{"formula": "Fe6Co", "sg": "C2/m, #12", "case": "(001) biaxial strain, ε = -0.8%", "xc": "DFT (PBE)", "lattice constant a [Å]": 16.20, "lattice constant b [Å]": 3.987, "lattice constant c [Å]": 2.480, "density [g/cm³]": 8.207, "mean distance to the nearest neighbour [Å]": 2.440, "shortest distance from Fe to its first shell of neighbours [Å]": 2.439}
{"formula": "WReTe4", "sg": "P-6m2, #187", "case": "at 0.5 gigapascals", "xc": "rVV10", "lattice constant a [Å]": 3.651, "lattice constant c [Å]": 13.79, "density [g/cm³]": 9.182, "mean distance to the nearest neighbour [Å]": 2.751, "mean distance from the W site to its 6 nearest neighbours [Å]": 2.777}
{"formula": "SnO", "sg": "Pmn21, #31", "case": "at 3 gigapascals", "measured": "SnO (P4/nmm) at ambient pressure: density 6.45 g/cm³ (given as specific gravity)", "xc": "rVV10", "lattice constant a [Å]": 3.378, "lattice constant b [Å]": 5.708, "lattice constant c [Å]": 3.661, "density [g/cm³]": 6.339, "mean distance to the nearest neighbour [Å]": 2.166, "shortest distance from Sn to its first shell of neighbours [Å]": 2.166}
{"formula": "Ag2V3BiO8", "sg": "P2/c", "xc": "PBE+U", "lattice constant a [Å]": 6.640, "lattice constant b [Å]": 6.103, "lattice constant c [Å]": 10.54, "β of the conventional cell [°]": 121.1}
{"formula": "ScTaO4", "sg": "Cmc21", "case": "+2% biaxial strain in the (001) plane", "xc": "DFT (PBEsol)", "lattice constant a [Å]": 3.793, "lattice constant b [Å]": 15.99, "lattice constant c [Å]": 5.139, "density [g/cm³]": 6.177, "mean distance to the nearest neighbour [Å]": 1.966, "shortest distance from Sc to its first shell of neighbours [Å]": 2.068}
{"formula": "Sr2SbF", "sg": "P4/mmm, #123", "xc": "DFT (PBEsol)", "lattice constant a [Å]": 5.128, "lattice constant c [Å]": 4.363, "density [g/cm³]": 4.575, "mean distance to the nearest neighbour [Å]": 2.764}
{"formula": "InGaAl2Sb4", "sg": "P-4m2", "case": "+2% uniaxial strain along [110]", "xc": "DFT (PBE)", "lattice constant a [Å]": 4.506, "lattice constant c [Å]": 12.56, "density [g/cm³]": 4.726, "mean distance to the nearest neighbour [Å]": 2.729, "shortest distance from Ga to its first shell of neighbours [Å]": 2.720, "longest distance from Ga to its first shell of neighbours [Å]": 2.720}
{"formula": "SiO2", "sg": "C2221, #20", "case": "(100) biaxial strain, ε = -3%", "measured": "SiO2 (C2221): a = 5.034, b = 8.755, c = 8.212 Å (diffraction, on the paper's own axes); unstrained SiO2 (α-tridymite, C2221): density 2.26 g/cm³ (natural mineral)", "xc": "DFT (r2SCAN)", "lattice constant a [Å]": 4.882, "lattice constant b [Å]": 8.579, "lattice constant c [Å]": 7.958, "density [g/cm³]": 2.395, "mean distance to the nearest neighbour [Å]": 1.604, "shortest distance from Si to its first shell of neighbours [Å]": 1.596}
{"formula": "ErEu2Rh", "sg": "Pnma, #62", "xc": "PBE+U", "lattice constant a [Å]": 7.561, "lattice constant b [Å]": 9.922, "lattice constant c [Å]": 6.702}
{"formula": "KCrO2", "sg": "C2/m, #12", "case": "(100) biaxial strain, ε = +2%", "xc": "DFT (PBEsol)", "lattice constant a [Å]": 5.151, "lattice constant b [Å]": 3.111, "lattice constant c [Å]": 6.276, "density [g/cm³]": 4.275, "mean distance to the nearest neighbour [Å]": 2.171, "shortest distance from O to its first shell of neighbours [Å]": 2.020}
{"formula": "RbMnSb", "sg": "P4/nmm, #129", "case": "(001) biaxial strain, ε = +1.5%", "measured": "unstrained RbMnSb (P4/nmm): a = 4.717 Å (powder, 9.9 K, neutron diffraction)", "xc": "DFT (PBEsol)", "lattice constant a [Å]": 4.634, "lattice constant c [Å]": 8.424, "density [g/cm³]": 4.813, "mean distance to the nearest neighbour [Å]": 3.019, "shortest distance from Sb to its first shell of neighbours [Å]": 2.735, "longest distance from Sb to its first shell of neighbours [Å]": 2.735}
{"formula": "Mo", "sg": "Im-3m", "measured": "a = 3.147 Å (powder, 298 K, X-ray diffraction), density 10.22 g/cm³ (bcc, 293 K)", "xc": "DFT (PBEsol)", "lattice constant a [Å]": 3.132, "density [g/cm³]": 10.38, "mean distance to the nearest neighbour [Å]": 2.712}
{"formula": "ordered In0.5Ga1.5O3", "sg": "Cm, #8", "case": "(001) biaxial strain, ε = +3%", "xc": "DFT (PBE)", "lattice constant a [Å]": 13.19, "lattice constant b [Å]": 3.273, "lattice constant c [Å]": 5.924, "density [g/cm³]": 5.608, "mean distance to the nearest neighbour [Å]": 1.922, "shortest distance from Ga to its first shell of neighbours [Å]": 1.844}
{"formula": "β-Ta", "sg": "P42/mnm, #136", "measured": "a = 10.194, c = 5.313 Å (β), density 16.326 g/cm³ (β)", "xc": "DFT (PBEsol)", "lattice constant a [Å]": 10.12, "lattice constant c [Å]": 5.280, "density [g/cm³]": 16.67, "mean distance to the nearest neighbour [Å]": 2.702, "shortest distance from Ta to another atom [Å]": 2.632}
{"formula": "Ba2TiTaO6", "sg": "P4/mmm, #123", "xc": "DFT (r2SCAN)", "lattice constant a [Å]": 4.052, "lattice constant c [Å]": 8.122, "density [g/cm³]": 7.465, "mean distance to the nearest neighbour [Å]": 2.173, "shortest distance from O to its first shell of neighbours [Å]": 2.005, "longest distance from O to its first shell of neighbours [Å]": 2.056}
{"formula": "Ga3As2Sb", "sg": "Imm2", "case": "-1.5% biaxial strain in the (001) plane", "xc": "DFT (PBEsol)", "lattice constant a [Å]": 4.051, "lattice constant b [Å]": 12.14, "lattice constant c [Å]": 5.884, "density [g/cm³]": 5.517, "mean distance to the nearest neighbour [Å]": 2.468, "shortest distance from Ga to its first shell of neighbours [Å]": 2.442}